Simulation summary

SevenNet-0+D3(BJ) (machine-learned potential) predicts that wurtzite InP in P63mc has an atomic volume of 25.4 Å^3/atom. Experiment gives InP (F-43m) a volume of 25.03 Å³/atom (diffraction).
LDA gives monoclinic Ge2As2STe4 in No. 8 an atomic volume of 26.2 Å^3/atom.
PBEsol predicts that Hf2ZrNbO8 in Pmm2 (+0.8% biaxial strain in the (001) plane) has an atomic volume of 10.9 Å^3/atom.
PBEsol predicts that Ru2PtNi in P2/m (at 5 GPa) has an atomic volume of 12.9 Å^3/atom.
PBE gives monoclinic ZrGeSi4N8 in No. 6 an atomic volume of 12.0 Å^3/atom.
PET-OMat-S (machine-learned potential) predicts that wurtzite GaSb has an atomic volume of 30.0 Å^3/atom.
MACE-MPA-0 (machine-learned potential) gives rock salt NaBr an atomic volume of 27.6 Å^3/atom. Experiment gives NaBr (Fm-3m) a volume of 26.65 Å³/atom (305 K, diffraction).
SevenNet-l3i5 (machine-learned potential) predicts that rhombohedral AgCu2Al2 in No. 160 has an atomic volume of 14.6 Å^3/atom.
PET-OMAD-S (machine-learned potential) predicts that L12 NbZn3 has an atomic volume of 14.6 Å^3/atom. When NbZn3 (Pm-3m) is measured, the volume is 15.22 Å³/atom (diffraction).
LDA gives monoclinic TiMoCN in No. 8 (ε_biax = -3.6% in the (001) plane) an atomic volume of 9.9 Å^3/atom.
PET-OMAD-S (machine-learned potential) gives YTaO4 in P-4m2 (at 5 GPa) an atomic volume of 10.9 Å^3/atom. In experiments on YTaO4 (P2/c) at ambient pressure, the volume is 12.21 Å³/atom (diffraction).
PBE gives Pd2Ni3 in Immm (spins alternating (110) planes) an atomic volume of 12.8 Å^3/atom.